We ran r2SCAN+rVV10 on TiRuFeGe (F-43m) and found that its mean atomic volume is 12.8 Å^3/atom. When rock-salt YTe (Fm-3m, #225) is calculated with r2SCAN meta-GGA, the mean atomic volume is 29.3 Å^3/atom. As measured, YTe (Fm-3m) has a volume of 28.57 Å³/atom (diffraction). We ran r2SCAN meta-GGA on hexagonal MnMoP2 (P63/mmc, #194) (remark: doubtful) and found that its mean atomic volume is 13.8 Å^3/atom. We ran SevenNet-0 (machine-learned potential) on tetragonal AgSbH5F (I4mm, #107) and found that its mean atomic volume is 12.9 Å^3/atom. When RuPd3Ni2 (P2/m) is calculated with r2SCAN meta-GGA, the mean atomic volume is 13.3 Å^3/atom. We ran DFT (PBEsol) on LaYPt2 (Amm2) and found that its mean atomic volume is 22.9 Å^3/atom. We ran PET-OMat-S (machine-learned potential) on rhombohedral In4GaTe3Se2 (R-3m, #166) and found that its mean atomic volume is 28.1 Å^3/atom. We ran MACE-MPA-0 (machine-learned potential) on CsAu2P (Cmcm) and found that its mean atomic volume is 33.2 Å^3/atom. We ran r2SCAN meta-GGA on cubic Ca2NH (Fd-3m, #227) and found that its mean atomic volume is 15.9 Å^3/atom. In the lab, Ca2NH (Fd-3m) shows a volume of 16.28 Å³/atom (293 K, diffraction). We ran DFT (PBEsol) on orthorhombic HfPt7 (Fmmm, #69) and found that its mean atomic volume is 15.4 Å^3/atom. When monoclinic Sc4Mn4Si3Ge (Pm, #6) is calculated with DFT (PBEsol), the mean atomic volume is 15.0 Å^3/atom. When rhombohedral YSc2Pd4In (R-3m, #166) is calculated with r2SCAN meta-GGA, the mean atomic volume is 18.6 Å^3/atom. When tetragonal W5Mo (P4/mmm, #123) is calculated with DFT (PBEsol), the mean atomic volume is 15.6 Å^3/atom. When monoclinic ZrNbSe3Te (Pm, #6) is calculated with rVV10, the mean atomic volume is 25.4 Å^3/atom. When tetragonal PtAu4Ag4 (I4/mmm, #139) is calculated with PET-OMat-S (machine-learned potential), the mean atomic volume is 17.5 Å^3/atom. When orthorhombic BaRh2In5 (Immm, #71) is calculated with r2SCAN meta-GGA, the mean atomic volume is 24.2 Å^3/atom.